DFT results

Crystal & Symmetry & Case & Functional & Remark & Result & lab value \\
\hline
scheelite-type scandium orthovanadate & I4_1/a & - & r²SCANh & - & calculated widest gap near the Fermi level 3.724 eV; calculated gap between filled and empty levels 3.724 eV & ScVO4 (I41/amd): optical gap 3.49 eV (77 K, lowest band of the luminescence excitation spectrum) \\
Rb2Co2NiS4 & Fmmm & - & HSE06 hybrid DFT & - & calculated widest gap near the Fermi level 1.968 eV; calculated gap between filled and empty levels 1.968 eV; largest spin moment on one atom 1.069 μB & - \\
Ra3Mg2Sb4 & C2/m & point defect Bi_Sb (3-fold site), 1 in 16 & r²SCAN0 & doubtful & calculated widest gap near the Fermi level 0.816 eV; calculated gap between filled and empty levels 0.816 eV & - \\
calcium monoaluminate (CaAl2O4) & P2_1/m & point defect Hg_Al (site 2 of 2), 1 in 16 & DFT-LDA & - & calculated widest gap near the Fermi level 3.008 eV; calculated gap between filled and empty levels 0.500 eV & - \\
Ag2CdSiS3Te & Cm & point defect P_Te, 1 in 4 & AM05 & - & calculated widest gap near the Fermi level 0.598 eV; calculated gap between filled and empty levels 0.000 eV & - \\
MgCu2O4 & I4_1/amd & point defect V_Mg (q = 0), 28-atom cell & HISS & doubtful & calculated widest gap near the Fermi level 1.086 eV & - \\
cubic potassium tantalum oxide & - & - & GW (G0W0 from PBE) & - & calculated widest gap near the Fermi level 3.301 eV; calculated gap between filled and empty levels 3.301 eV & band gap 3.6 eV (powder, diffuse reflectance absorption spectroscopy) \\
HfZrPtS6 & P3m1 & point defect V_S (q = 0) (site 6 of 6), 36-atom cell & r²SCAN+rVV10 & doubtful: the moment doesn't fit the electron count, so bands are partly filled on this k-mesh & calculated widest gap near the Fermi level 0.257 eV; calculated gap between filled and empty levels 0.000 eV & - \\
NiHgF6 & R-3 & point defect Pt_Ni, 1 in 4 & DFT (PBEsol) & - & calculated widest gap near the Fermi level 0.609 eV; calculated gap between filled and empty levels 0.609 eV & - \\
BaAu2SnS4 & C222_1 & - & r²SCANh & - & calculated widest gap near the Fermi level 1.753 eV; calculated gap between filled and empty levels 1.753 eV & - \\
potassium tetrafluoridobromate(III) (KBrF4) & I4/mcm & point defect V_F (q = 0), 24-atom cell & SCAN0 & doubtful & calculated widest gap near the Fermi level 3.976 eV & - \\
Sr2AsI & R-3m & La substituting for Sr, 1 in 14 & r²SCAN+D3(BJ) & - & calculated widest gap near the Fermi level 1.641 eV; calculated gap between filled and empty levels 0.000 eV & - \\
selenium disulphide (SeS2) & P1 & point defect Te_Se (site 1 of 2), 1 in 12 & r²SCAN0 & - & calculated widest gap near the Fermi level 2.984 eV; calculated gap between filled and empty levels 2.984 eV & - \\
MgZrTa2O8 & P2 & point defect P_O (site 2 of 4), 1 in 16 & DFT (PBEsol) & doubtful & calculated widest gap near the Fermi level 1.069 eV & - \\
6H-Ba3SrTa2O9 & - & point defect Sr_Ta (q = 0), 30-atom cell & r2SCAN meta-GGA & doubtful: the cell, or its vacuum, may be too small for this result & calculated widest gap near the Fermi level 2.680 eV; calculated gap between filled and empty levels 0.525 eV & - \\
MgCd4Te5 & R3m & point defect S_Te (site 5 of 5), 1 in 20 & DFT (PBEsol) & - & calculated widest gap near the Fermi level 0.730 eV; calculated gap between filled and empty levels 0.730 eV & - \\
Mg2AgGaSe4 & I-42m & - & LC-ωPBE & - & calculated widest gap near the Fermi level 7.216 eV; calculated gap between filled and empty levels 7.216 eV & - \\
WMoS3Se & Cm & - & GW (G0W0 from PBEsol) & - & calculated widest gap near the Fermi level 1.216 eV; calculated gap between filled and empty levels 1.216 eV & - \\
Ga7AlSb8 & R3m & point defect Al_Sb (q = 0) (site 3 of 8), 48-atom cell & HSE06 hybrid DFT & - & calculated widest gap near the Fermi level 0.242 eV; calculated gap between filled and empty levels 0.000 eV & - \\
LiCl2 & P-1 & - & r2SCAN meta-GGA & - & calculated widest gap near the Fermi level 3.017 eV; calculated gap between filled and empty levels 3.017 eV & - \\
AgBSe2 & - & neutral Ag-on-Se antisite (3-fold site) in a sheet, 32-atom cell & DFT-LDA & - & calculated widest gap near the Fermi level 0.963 eV; calculated gap between filled and empty levels 0.110 eV & - \\
Tl2ZrF6 & P-3m1 & point defect In_Tl, 1 in 6 & HSE06 hybrid DFT & - & calculated widest gap near the Fermi level 4.764 eV; calculated gap between filled and empty levels 4.764 eV & - \\
RbGaCr2O8 & C2/m & Ca substituting for Rb, 1 in 4 & HSE06 hybrid DFT & - & calculated widest gap near the Fermi level 2.467 eV; calculated gap between filled and empty levels 0.460 eV; net spin moment of the cell 1 μB; largest spin moment on one atom 0.469 μB & - \\
SnGe2Si3N8 & Imm2 & point defect C_N (next to 2 Ge and 2 Si), 1 in 16 & HSE06 hybrid DFT & doubtful: the run may have ended in a false, metastable or unconverged electronic or spin state & calculated widest gap near the Fermi level 2.314 eV; net spin moment of the cell 0.000 μB; largest spin moment on one atom 0.000 μB & - \\
GaAlAsSb & P1 & - & MN12-SX & - & calculated widest gap near the Fermi level 1.066 eV; calculated gap between filled and empty levels 1.066 eV & - \\
Cd2Zn2S3Se & Amm2 & point defect V_Zn (q = 0), 32-atom cell & r2SCAN meta-GGA & - & calculated widest gap near the Fermi level 1.744 eV; calculated gap between filled and empty levels 0.000 eV & - \\
TaS2H & R3m & point defect Se_S (site 1 of 2), 1 in 14 & mBEEF & - & calculated widest gap near the Fermi level 2.163 eV; calculated gap between filled and empty levels 2.163 eV & - \\
chalcopyrite ZnSnP2 & I-42d & Er substituting for Sn, 1 in 8 & HSE06 hybrid DFT & doubtful & calculated widest gap near the Fermi level 1.693 eV; net spin moment of the cell 2.75 μB; largest spin moment on one atom 2.961 μB & ZnSnP2 (chalcopyrite, I-42d): band gap 1.45 eV (300 K, direct, undoped) \\
CaMn2As2 & P-3m1 & point defect Bi_As, 1 in 12 & r²SCAN+rVV10 & - & calculated widest gap near the Fermi level 0.213 eV; calculated gap between filled and empty levels 0.213 eV & - \\
Ba6HfO8 & Fm-3m & - & HSE06 hybrid DFT & - & calculated widest gap near the Fermi level 3.713 eV; calculated gap between filled and empty levels 3.713 eV & - \\
Cd2HgSTe2 & I-4m2 & point defect Br_S, 1 in 5 & HSE06 hybrid DFT & - & calculated widest gap near the Fermi level 0.732 eV; calculated gap between filled and empty levels 0.000 eV & - \\
CdHg2SSe2 & Cm & point defect Te_S, 1 in 6 & HSE06 hybrid DFT & - & calculated widest gap near the Fermi level 0.503 eV; calculated gap between filled and empty levels 0.503 eV & - \\